Calculated properties

## chalcopyrite MgSiP$_{2}$
DFT (PBEsol) results
remark: doubtful
⟨ε$_{∞}$⟩: 8.857
static refractive index n(0) averaged over directions: 2.976
lab value: electronic permittivity = 7.423 (single crystal, in the basal plane, ellipsometry)